First-principles data

According to rSCAN, the neutral point defect Va_C in SiC (R3m) (under +2% of biaxial strain in the (111) plane, 54-atom cell) (remark: doubtful) has a net spin moment of the cell of 0.205 μB and a largest spin moment on one atom of 0.019 μB. At the PBE+D3(BJ) level, rock-salt KCl (remark: doubtful: it includes the strain energy of another functional's geometry) shows a formation energy of -2.10 eV per atom. In the lab, it shows a formation enthalpy of -436.7 kJ/mol (cubic). At the GGA-PBEsol level, beta-Sn(110) surface (I41/amd) (16.5 Å film) shows a work function of 4.35 eV. In experiments on Sn (I41/amd), the work function is 4.42 eV. According to DFT-LDA, MgSc2Ga2 (P4/mbm) has a density of states within about 0.2 eV of the Fermi level of 0.706 states/eV per atom. At the GGA-PBEsol level, Pd (Fm-3m) shows a shear modulus (Hill average) of 51.29 GPa, a Young's modulus (Hill average) of 142.0 GPa, an elastic constant C11 of 243.3 GPa, an elastic constant C12 of 186.1 GPa, an elastic constant C44 of 75.82 GPa and a Drude plasma energy (mean over directions) of 7.461 eV. Experiment gives Pd (Fm-3m) a shear modulus of 43 GPa (polycrystal), a Young's modulus of 117 GPa (99.5% purity), a C11 of 224 GPa (single crystal, 298 K), a C12 of 176.1 GPa (fcc, 0 K), a C44 of 71.2 GPa (0 K, adiabatic) and a plasma energy of 6.5 eV (crystalline, Drude fit). According to DFT-LDA, the point defect I_Te (next to 3 W) in TaWTe4 (P-6m2) (25% I) has a density of states within about 0.4 eV of the Fermi level of 0.830 states/eV per atom. According to GGA-PBE, ordered Hf0.5Zr0.5S2(010) surface (P21/m) (7.5 Å film) has an ionization potential of 5.57 eV. At the rev-vdW-DF2 level, the (100) surface of Si3CGe2 (I-4m2) (7.2 Å film) shows a density of states within about 0.2 eV of the Fermi level of 0.234 states/eV per atom. According to PET-OMat-S (machine-learned potential), ordered In0.5Ga0.5AlSe0.5S2.5 (Pm) has a volume of 24.9 Å³ per atom. According to GGA-PBE, K3PtO2(100) surface (P42/mnm) (12.5 Å film) has a surface energy of 0.45 J/m². According to RPBE, the point defect B_C in HfZr2CN2 (P-3m1) (1 in 4) has a density of states within about 0.4 eV of the Fermi level of 0.269 states/eV per atom. According to SevenNet-0+D3(BJ) (machine-learned potential), BiSbTe3 (Cm) has a shear modulus (Hill average) of 12.25 GPa, a Young's modulus (Hill average) of 33.45 GPa and a Poisson's ratio (Hill average) of 0.365. At the GGA-PBEsol level, ordered Sc0.8Ga0.2N (C2/m) shows a calculated band gap of 0.35 eV. According to HSE, the neutral point defect As_i in ordered AlAs0.5Sb0.5 (P3m1) (48-atom cell) has a calculated gap between filled and empty levels of 0.000 eV. At the PBE+D3(BJ) level, the neutral point defect Va_Sn (site 2 of 2) in ordered Sn0.75Ge0.25O2 (Immm) (24-atom cell, from the pure elements) (remark: doubtful: it includes the strain energy of another functional's geometry) shows a formation energy of 12.04 eV. According to r²SCAN, the (10-10) surface of wurtzite MgO (P63mc) (8.6 Å film) has an electron affinity of 2.22 eV. When MgO (Fm-3m) is measured, the electron affinity is 1.2 eV. According to GGA-PBE, the (010) surface of SnGe2SeTe2 (Cm) (8.5 Å film) has a mean distance to the nearest neighbour of 2.742 Å, a distance between the film's outermost nuclei of 6.670 Å and a shortest distance between two atoms of 2.631 Å. At the GGA-PBE level, the (10-10) surface of TiSiC2 (P63mc) (11.2 Å film) shows an ionization potential of 4.83 eV. According to DFT-LDA, ordered Ta0.5Nb0.5As0.25P0.75 (C2) has a density of states within about 0.4 eV of the Fermi level of 0.222 states/eV per atom. At the r²SCAN level, a neutral Te vacancy in a sheet of GeCrTe3 (30-atom cell) shows a height between the outermost atoms of 3.557 Å, a mean outward shift of the defect site's first shell of neighbours of -0.013 Å and a largest shift of a host atom of 0.557 Å. At the GGA-PBEsol level, ordered Co2Hf0.5Zr0.5Si2(010) surface (C2/m) (5.5 Å film) shows a density of states within about 0.2 eV of the Fermi level of 1.007 states/eV per atom. At the GGA-PBEsol level, Ba4HfTiZr2O12 (I4/mmm) shows a formation energy of -3.40 eV per atom. According to r²SCAN+D3(BJ), a slab cut parallel to the (0001) plane of AlN (about 15 Å thick) has an ionization potential of 5.40 eV. At the LAK level, the neutral point defect Va_Te (site 8 of 9) in a sheet of Bi2Sb4Te9 (30-atom cell) (remark: doubtful) shows an ionization potential of 4.92 eV.